Calculated properties

Within SevenNet-0 (machine-learned potential), ordered Sr1.5Ca0.5Ga (No. 123) is found to have an elastic stiffness coefficient c44 of 11.82 GPa, a Poisson's ratio from the Hill-averaged bulk and shear moduli of 0.325, a longitudinal wave velocity of the polycrystalline aggregate of 3.137 km s⁻¹, a polycrystalline shear wave velocity of 1.599 km s⁻¹ and an elastic-constant Debye temperature TD of 162.5 K.
Within r2SCAN, Ag2HgI4 (No. 121) is found to have a lowest zone-center optical phonon frequency (negative if imaginary) of 27.75 1/cm.
Zr3S4Te2 (No. 156) (-2% biaxial strain in the (0001) plane) was studied in rVV10, where its DOS within ~0.2 eV of EF equals 0.303 states/eV per atom, its strain energy equals 8.150 meV/atom and its mean in-plane normal stress in the tension-positive convention equals -2.342 GPa.
Within HSE06, NiCu4 (I4/m) (+2.4% biaxial strain in the (001) plane) is found to have a lowest zone-center optical phonon frequency (negative if imaginary) of 148.2 1/cm.
ordered TiZn0.75Hg0.25 (No. 139) was studied in HSE06, where its DOS within ~0.2 eV of EF equals 0.354 states/eV per atom, its spin polarisation of the electronic states near the Fermi level equals 7.21 % and its largest atomic spin magnetic moment equals 0.894 μ_B.
Within TASK, PtTiSi (No. 216) is found to have a calculated E_gap of 1.20 eV.
Within HISS, Zn4CdS3Te2 (No. 160) (+1.5% biaxial strain in the (11-20) plane) is found to have an atomic volume of 24.6 Å3/atom.
Within r2SCAN+D4, ordered Sr0.8Ca0.2S (No. 139) (remark: doubtful) is found to have a CBM effective mass of 0.42 mₑ.
Within LDA, Al3Zn2 (No. 166) is found to have an E_f of 0.01 eV/atom.
Within MACE-MPA-0 (machine-learned potential), AgRh2Ru (No. 123) is found to have a compression modulus of 184 GPa.
Within r2SCAN, Al2Sc2InYN6 (No. 8) is found to have a hole effective mass mh* harmonically averaged over directions of 0.587 mₑ, a highest phonon frequency at q = 0 for the cell used in the calculation of 689.2 1/cm and a mixing enthalpy with respect to C2/m YScAlN3 and C2/m InScAlN3 of -0.510 meV/atom.
Within PET-OMat-S (machine-learned potential), CuRu2NbHf2 (No. 99) is found to have an E_f of -0.41 eV/atom.
Within r2SCAN, BiTaLu2O8 (No. 5) is found to have an E_f of -2.84 eV/atom.
Al5In2As6Sb (No. 160) (-1.5% biaxial strain in the (0001) plane) was studied in r2SCAN, where its ε⊥ (normal to the (0001) plane) equals 0.767 %.
Within HSE06, PTO (No. 11) is found to have an atomic volume of 15.6 Å3/atom. Measurements on PbTiO3 (P4mm) find a volume of 12.67 Å³/atom (158 K, diffraction).
Within HISS, Ga2ZnMgSr (No. 119) (+1.5% biaxial strain in the (110) plane, other dimensions held) is found to have a calculated E_gap of 0.00 eV.
Within r2SCAN+SOC, Ti4C5 (I4/m) (on the lattice of Ti4N5) is found to have a calculated E_gap of 0.00 eV.
Within MS0, AlRu2Nb (No. 225) (+1.5% biaxial strain in the (001) plane, other dimensions held) is found to have a DOS within ~0.2 eV of EF of 0.028 states/eV per atom, a strain energy of 11.24 meV/atom and a mean in-plane normal stress in the tension-positive convention of 8.409 GPa.
barium titanium sulfide (No. 65) was studied in r2SCAN+SOC (remark: doubtful: the gap is so narrow that the bands may be crossed or inverted), where its calculated E_gap equals 0.11 eV. When BaTiS3 (hexagonal, P63cm) is measured, the band gap is 0.3 eV (approximate value).
Al4SiGe3P4 (No. 8) was studied in HSE06 (remark: doubtful), where its CBM effective mass equals 0.28 mₑ.
Within r2SCAN, CuPt (No. 221) is found to have an a of 2.992 angstrom, a ρ of 16.04 g cm⁻³ and a mean nearest-neighbour distance of 2.591 angstrom. In the lab, CuPt (hongshiite, R-3m) shows a density of 15.75 g/cm³.
W3Zn (Pm-3n) was studied in PBEsol, where its DOS within ~0.2 eV of EF equals 0.417 states/eV per atom.
Within MACE-MPA-0 (machine-learned potential), ZnCo2ZrHf (No. 44) (+2.25% uniaxial strain along [010], other dimensions held) (remark: without LO-TO splitting) is found to have a highest optical phonon frequency at Γ of 234 1/cm.
PbZn3Te4 (No. 215) was studied in HSE06, where its hole effective mass mh* harmonically averaged over directions equals 0.505 mₑ and its mixing enthalpy with respect to F-43m ZnTe and F-43m PbTe equals 90.46 meV/atom.